DFT results

tetragonal GaInAg2Te4 (I-4, no. 82) was studied in r2SCAN+rVV10, where its modulus of elasticity in shear equals 15 GPa and its elastic modulus equals 41 GPa. Ta5Sb3As (Cm) was studied in r2SCAN+rVV10, where its calculated band gap equals 0.00 eV. Within revTPSS, LaRu2B2 (Fddd) is found to have a magnetic moment of 0.00 μB per atom. triclinic SbNOF6 (P-1, no. 2) was studied in HSE, where its calculated direct gap Eg^dir equals 5.16 eV. Within r²SCAN, Zr2ZnIn3 (Cmmm) is found to have a magnetic moment of 0.00 μB per atom. Within r²SCAN, the (0 0 1) tetragonal Mn5SiB2 surface (I4/mcm, no. 140) is found to have a surface energy of 2.12 J/m². rhombohedral InO (R-3m, no. 166) was studied in GGA-PBEsol, where its modulus of elasticity in shear equals 51 GPa and its elastic modulus equals 132 GPa. Within AMSET without the carriers' screening of phonons (r2SCAN's bands fitted to HSE06's, with spin-orbit coupling), cubic Nb4MgSe8 (F-43m, no. 216) (temperature: 600, bands: hse06, carriers: holes, doping: 19) is found to have a S (AMSET, p = 10¹⁹ cm⁻³, T = 600 K) of 574 μV/K, a maximum p-type power factor at 600 K from AMSET of 6.9 μW/(cm K²), a p-type PF_max (AMSET, best axis, 600 K) of 6.9 μW/(cm K²), a thermoelectric power factor (PF) anisotropy ratio, best/worst axis, with hole doping optimized for the best axis (AMSET, T = 600 K) of 1.0 and a dimensionless figure of merit at 600 K, optimized over hole concentration, for an assumed phonon thermal conductivity of 0.37. hexagonal PtMn3 (P63/mmc, no. 194) was studied in r²SCAN, where its volume per atom equals 14.6 Å3/atom. Experimentally, PtMn3 (Pm-3m) has a volume of 14.08 Å³/atom (diffraction). Within r²SCAN, Cu3As (Pmmn) is found to have a volume per atom of 12.8 Å3/atom. Experimentally, Cu3As (P-3c1) has a volume of 13.48 Å³/atom (diffraction). Within r²SCAN, the (1 1 1) cubic B2O3 surface (I213, no. 199) is found to have a surface energy of 0.38 J/m². Experimentally, B2O3 (phase not stated) has a mean surface energy of 0.096 J/m² (solid). tetragonal Re4PrB4 (P42/n, no. 86) was studied in r²SCAN, where its mass per unit volume equals 13.09 g/cm3, its formation energy ΔEcp relative to the most competing phases equals 26 meV/atom and its DOS at the Fermi level equals 0.47 per eV per atom. tetragonal SnGe2O6 (P42/mnm, no. 136) (temperature: 300, grain: 20) was studied in Boltzmann equation in the hybrid HSE06, where its mean phonon thermal conductivity at room temperature from Boltzmann transport with the HSE06 hybrid functional equals 24.61 W/m-K, its phonon thermal conductivity κph in the direction where it is lowest, from the Boltzmann equation with HSE06 at room temperature equals 22.68 W/m-K, its lattice thermal conductivity anisotropy ratio κ_max/κ_min at room temperature (BTE, HSE06) equals 1.25, its HSE06 mean relative line width of the phonon modes at room temperature from the Peierls-Boltzmann equation equals 1.01 %, its wave-like tunneling fraction of κL at room temperature from the Boltzmann transport equation with HSE06 equals 2.03 % and its orientation-averaged phonon thermal conductivity at room temperature for a crystallite size of 20 nm, calculated with the HSE06 hybrid functional equals 8 W/m-K. Within r2SCANh, 1T-VLiS2 is found to have a calculated direct gap Eg^dir of 1.37 eV, a mass per unit volume of 3.17 g/cm3 and a formation energy ΔEcp relative to the most competing phases of -46 meV/atom. orthorhombic ZrHf2N4 (Cmcm, no. 63) was studied in Boltzmann equation in r2SCAN, where its proportion of κL due to wave-like phonon tunnelling at room temperature (Boltzmann equation, r2SCAN) equals 3.78 %, its lattice thermal conductivity anisotropy κ_max/κ_min at room temperature (r2SCAN) equals 2.4, its lattice thermal conductivity along the least conductive direction at room temperature (r2SCAN) equals 8.42 W/m-K, its average frequency-normalised phonon broadening at room temperature at the r2SCAN level equals 1.7 % and its orientation-averaged phonon thermal conductivity at room temperature from r²SCAN Boltzmann transport calculations equals 12.74 W/m-K. The (110) surface of ZnGa2SnN4 (P-42m) was studied in r²SCAN, where its surface energy equals 1.84 J/m². rhombohedral Al6Zn8Cu3Y2 (R-3m, no. 166) was studied in r²SCAN, where its bulk resistivity at room temperature equals 14.8 μΩ·cm. Within r²SCAN, NaTa3N5 (Cmcm) is found to have a formation enthalpy of -1.18 eV atom⁻¹. arsenolite (As4O6) (Fd-3m, no. 227) was studied in HSE, where its Nv*K* (electrons, HSE06) equals 3.9, its HSE06 electron effective mass along the lightest direction equals 1.76 m_e, its HSE06 electron effective mass along the heaviest direction equals 1.76 m_e, its min[E_CB2(k) − E_CB1(k)] for k near the CBM (HSE06) equals 0.00 eV, its assured electron complexity factor (HSE06) equals 3.9 and its assured conduction-band density of states effective mass at the HSE06 level equals 4.34 m_e. Within r²SCAN, Li3Sr2NbP4 (P-3m1) (temperature: 300) is found to have a κL along the highest-κ direction at room temperature (r2SCAN, BTE) of 4.11 W/m-K, a direction-averaged phonon thermal conductivity of the isotopically pure crystal at room temperature from the Boltzmann transport equation with r2SCAN of 3.49 W/m-K, a r2SCAN BTE 4ph share of heat-carrying phonon scattering at room temperature of 5.2 %, a cutoff MFP giving half of the total lattice thermal conductivity at room temperature by the BTE with the r2SCAN meta-GGA of 55.6 nm, a r2SCAN-BTE κl ∥ a at room temperature of 3.15 W/m-K and a κL along b at room temperature (r2SCAN, phonon BTE) of 3.15 W/m-K. Cu2B2Se3S (C2) was studied in r²SCAN, where its modulus of elasticity in shear equals 57 GPa and its elastic modulus equals 144 GPa. SrTe3O8 (P42/m) was studied in r²SCAN, where its mass per unit volume equals 6.24 g/cm3, its formation energy ΔEcp relative to the most competing phases equals -24 meV/atom and its cohesion energy equals 4.15 eV atom⁻¹. Within DD-RSH-CAM with spin-orbit coupling, trigonal Zn2SrP2 (P-3m1, no. 164) is found to have a calculated band gap of 1.52 eV. In experiments on it, the band gap is 1.7 eV (powder, diffuse reflectance). Within GGA-PBEsol, CaRhH3 (Pm-3m) is found to have a B0 of 115 GPa.